compound & symmetry & case & theory & remark & result & measured \\
\hline
Al$_4$As$_3$P & #215 & Zn$_{Al}$, 1 of 16 replaced & DFT-PBE & - & calculated largest spacing between adjacent energy levels near the Fermi level 1.323 eV; calculated energy gap between occupied and unoccupied states 0.000 eV & - \\
Ga$_4$SeS$_3$ & #6 & Va$_{Ga}$[0] (site 4 of 4), 32-atom supercell & DFT-r2SCAN & - & calculated largest spacing between adjacent energy levels near the Fermi level 1.540 eV; calculated energy gap between occupied and unoccupied states 0.000 eV & - \\
Ta2O5 & Cm & neutral O vacancy (site 11 of 11), 42-atom cell & DFT-r2SCAN & - & calculated largest spacing between adjacent energy levels near the Fermi level 1.804 eV; calculated energy gap between occupied and unoccupied states 1.570 eV & undoped Ta2O5 (Amm2): band gap 4.0 eV (powder, diffuse reflectance) \\
SiGe2N4 & P21/m & neutral N vacancy (site 4 of 4), 28-atom cell & DFT-PBE & doubtful: the moment doesn't fit the electron count, so bands are partly filled on this k-mesh & calculated largest spacing between adjacent energy levels near the Fermi level 0.552 eV; calculated energy gap between occupied and unoccupied states 0.000 eV & - \\
AlP & Imm2 & As substituting for P, under -1% of biaxial strain in the (110) plane, 1 in 16 & DFT-HSE06 & - & calculated largest spacing between adjacent energy levels near the Fermi level 2.062 eV; calculated energy gap between occupied and unoccupied states 2.062 eV & undoped AlP (phase not stated): band gap 2.45 eV (approximate) \\
EuY$_2$Se$_4$ & #122 & - & PBE0+D3(BJ) & - & calculated largest spacing between adjacent energy levels near the Fermi level 2.458 eV; calculated energy gap between occupied and unoccupied states 2.458 eV; highest spin moment of any atom 6.887 μB & - \\
MgCdHgZnTe$_4$ & #82 & - & r2SCAN+rVV10 & - & calculated largest spacing between adjacent energy levels near the Fermi level 1.309 eV; calculated energy gap between occupied and unoccupied states 1.309 eV & - \\
NaInO$_2$ & #166 & Pb$_{Na}$, with 25% lead & DFT-PBEsol & - & calculated largest spacing between adjacent energy levels near the Fermi level 1.389 eV; calculated energy gap between occupied and unoccupied states 0.000 eV & undoped NaInO2 (R-3m): band gap 3.9 eV (powder) \\